{"compound": "Ba2SrTi3O9", "space_group": "Pmm2", "system": "uniaxially strained by +1% along [010]", "method": "GGA-PBE", "computed min. direct gap [eV]": 2.377}
{"compound": "Pb2HfSnO6", "space_group": "P4/mmm", "method": "r²SCAN", "computed min. direct gap [eV]": 2.914}
{"compound": "InAlN2", "space_group": "P3m1", "system": "-4.5% strain along [0001], no Poisson relaxation", "method": "PBE0@PBE", "computed min. direct gap [eV]": 3.081, "observed": "Al0.5In0.5N (alloy, wurtzite, P63mc): optical gap 2.56 eV (film, sputtered on sapphire, degenerate n-type 10^20-10^21 cm-3, Burstein-Moss shifted)"}
{"compound": "CdZnS2", "space_group": "Pm", "method": "PBE+D3(BJ)", "computed min. direct gap [eV]": 1.380}
{"compound": "Cu2InGaO4", "space_group": "P-3m1", "system": "shear strain of +1.5% between the [11-20] and [1-100] directions", "method": "optB88-vdW", "computed min. direct gap [eV]": 1.190}
{"compound": "HZO (HfZrO4)", "space_group": "P-4m2", "method": "GW (G₀W₀@PBE)", "computed min. direct gap [eV]": 5.917}
{"compound": "Ge3Si", "space_group": "P-4m2", "method": "HSE", "computed min. direct gap [eV]": 1.139}
{"compound": "SnSi3O8", "space_group": "C2", "method": "HSE", "computed min. direct gap [eV]": 5.412}
{"compound": "AlGa3P3N", "space_group": "R3m", "method": "r²SCAN", "computed min. direct gap [eV]": 0.552}
{"compound": "Li8HfO6", "space_group": "R-3", "method": "GGA-PBEsol", "computed min. direct gap [eV]": 5.671}
{"compound": "wurtzite gallium(III) phosphide", "space_group": "P6_3mc", "system": "(10-10)-plane biaxial strain: +1.6%, cell clamped out of plane", "method": "GW (G₀W₀@PBE)", "computed min. direct gap [eV]": 1.923, "observed": "GaP (P63mc): band gap 2.19 eV (nanostructure, film, 10 K, photoluminescence excitation)"}
{"compound": "RbLiSe", "space_group": "F-43m", "method": "SCAN", "computed min. direct gap [eV]": 2.593}
{"compound": "Ge2SbAlSe5", "space_group": "P3m1", "system": "-0.8% isotropic strain within the (0001) plane", "method": "vdW-DF-C09", "computed min. direct gap [eV]": 0.648}
{"compound": "Ge3Si3N8", "space_group": "C2", "system": "+1% strain along [100], no Poisson relaxation", "method": "PBEsol+D3(BJ)", "computed min. direct gap [eV]": 2.823}
{"compound": "LaCuOSe", "space_group": "P4/nmm", "method": "GW (G₀W₀@PBE)", "computed min. direct gap [eV]": 2.276, "observed": "band gap 2.8 eV (ZrCuSiAs type)"}
{"compound": "In3P2As", "space_group": "P3m1", "method": "HSE06@PBE", "computed min. direct gap [eV]": 0.804}
{"compound": "HfZrTi2O8", "space_group": "C2/m", "system": "+1% isotropic strain within the (100) plane", "method": "GGA-PBEsol", "computed min. direct gap [eV]": 2.149}
{"compound": "Cs4InNbBr12", "space_group": "R-3m", "method": "HSE06@PBE", "computed min. direct gap [eV]": 2.048}
{"compound": "MgPbO2", "space_group": "P4mm", "system": "at p = 3 GPa", "method": "HSE06@PBE", "computed min. direct gap [eV]": 3.118}
{"compound": "cubic BTO", "system": "at p = 1.5 GPa", "method": "GW (G₀W₀@PBE)", "computed min. direct gap [eV]": 3.150, "observed": "BaTiO3 (Pm-3m) at ambient pressure: band gap 3.41 eV (thermal gap from high-temperature equilibrium conductivity (above 600 C), conductivity minimum vs PO2)"}
{"compound": "Mg5ZnO6", "space_group": "Cmmm", "system": "at 12 GPa", "method": "WC", "computed min. direct gap [eV]": 4.400}
{"compound": "ZnCdSn2O6", "space_group": "R3", "method": "HSE", "computed min. direct gap [eV]": 3.043}
{"compound": "KBr", "space_group": "F-43m", "method": "GW (G₀W₀@PBEsol)", "computed min. direct gap [eV]": 7.252, "observed": "KBr (Fm-3m): band gap 7.4 eV"}
{"compound": "Ca3SeTe2", "space_group": "P-6m2", "method": "HSE06@PBE", "computed min. direct gap [eV]": 3.444}